Calculated properties

## anatase-type SnO<sub>2</sub>
DFT (PBEsol) results
static dielectric constant ε<sub>0</sub>: 10
experiment: SnO2 (cassiterite, P42/mnm): static permittivity 14 (natural mineral grains)

## Mg<sub>2</sub>SnSiN<sub>4</sub> (space group Pc, no. 7)
DFT (PBEsol) results
static dielectric constant ε<sub>0</sub>: 10

## SnGeSi2O8 (space group Pm)
DFT (PBEsol) results
static dielectric constant ε<sub>0</sub>: 12

## Al<sub>4</sub>As<sub>3</sub>P (space group P-43m, no. 215)
RPBE results
static dielectric constant ε<sub>0</sub>: 11

## ZnO
DFT (PBE) results
remark: doubtful
static dielectric constant ε<sub>0</sub>: 11
experiment: static permittivity 8.2 (infrared value, clamped)

## ilmenite-type ZnSiO<sub>3</sub>
DFT (PBEsol) results
static dielectric constant ε<sub>0</sub>: 13

## MgZnCl<sub>4</sub> (space group C2/m, no. 12)
PBE+D3(BJ) results
static dielectric constant ε<sub>0</sub>: 7

## NaLiSe (space group F-43m)
DFT (PBE) results
static dielectric constant ε<sub>0</sub>: 9

## CuAg<sub>3</sub>I<sub>4</sub> (space group P-43m, no. 215)
DFT (PBEsol) results
remark: doubtful
static dielectric constant ε<sub>0</sub>: 7

## H<sub>2</sub>CdO<sub>2</sub> (space group P-3m1, no. 164)
PBE+D3(BJ) results
static dielectric constant ε<sub>0</sub>: 8

## AlGa<sub>3</sub>P<sub>4</sub> (space group P-43m, no. 215)
DFT (PBE) results
static dielectric constant ε<sub>0</sub>: 12

## rhombohedral BiI<sub>3</sub> (space group R-3, no. 148)
PBE+D3(BJ) results
static dielectric constant ε<sub>0</sub>: 13
experiment: static permittivity 54 (in the basal plane)

## Al6As4SbP (space group Cm)
DFT (PBE) results
static dielectric constant ε<sub>0</sub>: 12

## Zr<sub>2</sub>SiGeO<sub>8</sub> (space group I-4, no. 82)
DFT (PBEsol) results
static dielectric constant ε<sub>0</sub>: 17

## Sc<sub>4</sub>AlGaN<sub>6</sub> (space group C2/m, no. 12)
DFT (PBEsol) results
static dielectric constant ε<sub>0</sub>: 71

## Na<sub>3</sub>BiO<sub>4</sub> (space group P2/c, no. 13)
DFT (PBE) results
remark: doubtful
static dielectric constant ε<sub>0</sub>: 13

## HfZrO<sub>4</sub> (space group P2<sub>1</sub>/c, no. 14)
DFT (PBEsol) results
static dielectric constant ε<sub>0</sub>: 31
experiment: Hf0.5Zr0.5O2 (orthorhombic Pca2_1 (ferroelectric), Pca21): static permittivity 32 (film, 10 nm, 300 K, capacitance-electric field measurement)

## Ca<sub>2</sub>GaTaO<sub>6</sub> (space group I4/m, no. 87)
DFT (PBEsol) results
static dielectric constant ε<sub>0</sub>: 37
experiment: Ca2GaTaO6 (complex perovskite): static permittivity 25 (at microwave frequency)

## ScAlO<sub>3</sub> (space group R32, no. 155)
DFT (PBEsol) results
static dielectric constant ε<sub>0</sub>: 16

## AlGaB<sub>2</sub>P<sub>4</sub> (space group P-42m, no. 111)
DFT (PBEsol) results
remark: doubtful
static dielectric constant ε<sub>0</sub>: 12

## GaAlB<sub>2</sub>N<sub>4</sub> (space group Cm, no. 8)
DFT (PBEsol) results
static dielectric constant ε<sub>0</sub>: 10

## CeHf3O8 (space group Pm-3m)
DFT (PBE) results
static dielectric constant ε<sub>0</sub>: 46

## Pb3Zr2TiO9 (space group P3m1)
DFT (PBEsol) results
static dielectric constant ε<sub>0</sub>: 109

## Ga<sub>6</sub>PN<sub>5</sub> (space group P31m, no. 157)
DFT (PBE) results
remark: doubtful
static dielectric constant ε<sub>0</sub>: 12

## M'-type YTaO<sub>4</sub>
DFT (PBEsol) results
static dielectric constant ε<sub>0</sub>: 16

## WZ AlAs
DFT (PBE) results
static dielectric constant ε<sub>0</sub>: 12
experiment: AlAs (zincblende, F-43m): static permittivity 10.1 (300 K)

## La<sub>2</sub>GaAlO<sub>6</sub> (space group I4/m, no. 87)
DFT (PBEsol) results
static dielectric constant ε<sub>0</sub>: 29

## Cd2SeS (space group P-4m2)
DFT (PBEsol) results
remark: doubtful
static dielectric constant ε<sub>0</sub>: 12

## Al2InGa3As2N4 (space group P1)
DFT (PBEsol) results
remark: doubtful
static dielectric constant ε<sub>0</sub>: 15

## AuCuO<sub>4</sub>F<sub>2</sub> (space group C2, no. 5)
PBE+D3(BJ) results
remark: doubtful
static dielectric constant ε<sub>0</sub>: 10

## InGaO<sub>3</sub> (space group R3c, no. 161)
DFT (PBE) results
static dielectric constant ε<sub>0</sub>: 16

## Li<sub>4</sub>Mg<sub>4</sub>As<sub>3</sub>P (space group P-43m, no. 215)
DFT (PBEsol) results
remark: doubtful
static dielectric constant ε<sub>0</sub>: 12